Simulation summary

BaIr2B2 (space group I4/mmm)
functional: MS-PBEl
volume: 17.7 Å3/atom

Cd3HgTe4 (space group Fmm2), -0.75% uniaxial strain along [110]
functional: HSE06
volume: 35.2 Å3/atom

Fe5Co2Ni5 (space group C2/m)
functional: MACE-MPA-0 (machine-learned potential)
volume: 11.4 Å3/atom

Ti2Nb3Cu5 (space group P4/mmm)
functional: r²SCAN
volume: 14.5 Å3/atom

TiZrTaSe6 (space group P3m1), -3% biaxial strain in the (0001) plane
functional: rVV10
volume: 22.7 Å3/atom

MnCo2InN (space group P4/mmm)
functional: PBEsol
remark: doubtful
volume: 10.9 Å3/atom

Sn2Zr2O (space group P4/mmm)
functional: BEEF-vdW
volume: 20.4 Å3/atom

changchengite (IrBiS), -3.6% uniaxial strain along [001]
functional: HSE06
volume: 18.9 Å3/atom

Ag2PtCu4Al3 (space group P3m1)
functional: EAM (force field)
volume: 15.9 Å3/atom

Pd2Al3 (space group P63/mmc), at 6 GPa
functional: MS-B86bl
volume: 16.3 Å3/atom

arsenopyrite-type IrN2, +1% uniaxial strain along [010]
functional: HSE06
volume: 9.1 Å3/atom

Ga5Al3TeSe7 (space group P3m1), at 1.5 GPa
functional: HSE06+D3
volume: 24.4 Å3/atom

Sr3Nb2O8 (space group R-3m)
functional: SevenNet-0 (machine-learned potential)
volume: 16.4 Å3/atom

Gd3SbO3 (space group C2/m), at 10 GPa
functional: CHGNet 0.3.0 (machine-learned potential)
remark: not the ground state
volume: 17.7 Å3/atom
expt.: Gd3SbO3 (C2/m) at ambient pressure: volume = 19.30 Å³/atom (293 K, diffraction)

TaAs (space group I41md)
functional: TPSS
volume: 17.4 Å3/atom

FeAs3O7 (space group C2221)
functional: r²SCAN
remark: not the ground state; doubtful: it relaxed to a cell whose proportions differ from the given one's by over 8%
volume: 11.8 Å3/atom

Hf2ZrNbS8 (space group P3m1), at 4 GPa
functional: rev-vdW-DF2
volume: 19.6 Å3/atom

Sr2Rh3Pt (space group R-3m), at 2.5 GPa
functional: LDA
volume: 17.9 Å3/atom

Mn2Fe5Pt3 (space group P2/m)
functional: optPBE-vdW
remark: doubtful
volume: 13.8 Å3/atom

Ga3AlTeSe3 (space group P3m1)
functional: r²SCAN+D3(BJ)
volume: 26.1 Å3/atom

Al3Mo13 (space group Amm2)
functional: PBEsol
volume: 15.2 Å3/atom

FeSnPb (space group Ima2), spins alternating (001) planes
functional: r²SCAN
volume: 21.0 Å3/atom

Na4Si3Ge (space group Pmm2), -0.5% biaxial strain in the (010) plane
functional: PBEsol
volume: 23.6 Å3/atom

Ru2PtAl3 (space group P4/mmm), at 20 GPa
functional: PBEsol
volume: 12.4 Å3/atom

layered perovskite Sr2RuO4 (space group I4/mmm), at 5 GPa
functional: MS1
volume: 13.4 Å3/atom
expt.: Sr2RuO4 (I4/mmm) at ambient pressure: volume = 13.64 Å³/atom (diffraction)

MgTaAu6 (space group P4/mmm), -2.4% biaxial strain in the (100) plane
functional: PBEsol
volume: 17.1 Å3/atom

Ru4IrCoSi2 (space group P-4m2)
functional: PBEsol
volume: 13.0 Å3/atom

orpiment (As2S3) (space group P21/c)
functional: r²SCAN+D3(BJ)
volume: 23.5 Å3/atom
expt.: volume = 23.14 Å³/atom (diffraction)

NbMoRu2Co2 (space group Cm), -0.5% biaxial strain in the (001) plane
functional: SevenNet-l3i5 (machine-learned potential)
volume: 13.7 Å3/atom

Cs2CrClBr5 (space group I4mm), no spin
functional: r²SCAN
volume: 33.2 Å3/atom

Ni7GaAs2 (space group I4/mmm)
functional: MACE-MPA-0 (machine-learned potential)
volume: 12.8 Å3/atom

Au2CdGeSe2Te2 (space group Fmm2)
functional: PBEsol
volume: 28.2 Å3/atom